Calculated properties

Rb3In10Sb7 in Cc; r²SCAN+rVV10; average volume per atom 34.9 Å³ per atom
Be4AsTe3 in I-42m; r²SCAN+rVV10; average volume per atom 20.8 Å³ per atom
Ga₆As₄O₁₅ in P1̄; r²SCAN; average volume per atom 14.2 Å³ per atom
Pb₄Cu₂O₅ in C2/c; r²SCAN+U; average volume per atom 18.5 Å³ per atom
trizinc diarsenide in Pnn2; r²SCANh; average volume per atom 19.4 Å³ per atom; vs measured: Zn3As2 (Pn-3m): volume 19.61 Å³/atom (diffraction)
Hf6VN7 in R-3; r²SCAN; average volume per atom 11.4 Å³ per atom
Ta₃VMo₂Si₁₂ in C222, spin-unpolarized; r²SCAN; average volume per atom 13.7 Å³ per atom
MoRe₄N₃ in P6̄m2; r²SCAN; average volume per atom 11.1 Å³ per atom
Lu4C3 in I-43d; r²SCAN+rVV10; average volume per atom 15.6 Å³ per atom
ScSbSe₃ in Pnma; r²SCAN+D4; average volume per atom 26.4 Å³ per atom
Sc₃MnCo₄Ru₄Al₄ in P4̄3m; r²SCAN; average volume per atom 13.7 Å³ per atom
Ti2NbWC4 in P63/mmc; r²SCAN; average volume per atom 10.4 Å³ per atom
Co5Si9P in I-4; r²SCAN; average volume per atom 12.4 Å³ per atom
TlBa₂PbO₆ in Pmna; r²SCAN+rVV10; average volume per atom 15.6 Å³ per atom
Ca3LaSb3 in P213; HSEsol; average volume per atom 30.5 Å³ per atom
Zr5Al3 in I4/mcm; r²SCAN; average volume per atom 20.7 Å³ per atom
Li₅Sc₄WIr₄AuSn₅ in I4̄; r²SCANh; average volume per atom 16.5 Å³ per atom
CsKSn2O3 in R-3m; r²SCAN+rVV10; average volume per atom 23.2 Å³ per atom
Mg₄B₇F in P3̄m1; r²SCAN; average volume per atom 9.9 Å³ per atom
BeAl₂SiN₄ in I4̄; r²SCAN; average volume per atom 9.4 Å³ per atom
ScAl7N8 in Cm; r²SCAN; average volume per atom 10.9 Å³ per atom
Cr2AlB2 in Cmmm; PBEsol; average volume per atom 9.2 Å³ per atom
NaLiZn₄In₂Te₈ in Pm; HSE06; average volume per atom 32.2 Å³ per atom
Ti₄AlSiN₂ in P6̄m2; r²SCAN; average volume per atom 12.7 Å³ per atom
LuSc₃Ir₄ in Im3̄m; r²SCAN; average volume per atom 17.1 Å³ per atom
FeAlF₅ in C2/m; r²SCAN+U; average volume per atom 11.8 Å³ per atom; vs measured: FeAlF5 (Immm): volume 11.71 Å³/atom (diffraction)
WTe₃O₉ in P31c; r²SCAN+rVV10; average volume per atom 13.8 Å³ per atom
Zr3S4 in R3m, no spin; r²SCAN; average volume per atom 20.3 Å³ per atom
K2Cd2W2Te4Br3Cl3 in P-1; r²SCAN+rVV10; average volume per atom 28.8 Å³ per atom
LiGaSi₂As₄ in I4̄2m; HSE06; average volume per atom 21.4 Å³ per atom
YCo₄Sn₃Sb₉ in Cm; r²SCAN+rVV10; average volume per atom 21.9 Å³ per atom
nitrosyl tetrafluoroborate in Pnma; HSE06+D3; average volume per atom 12.3 Å³ per atom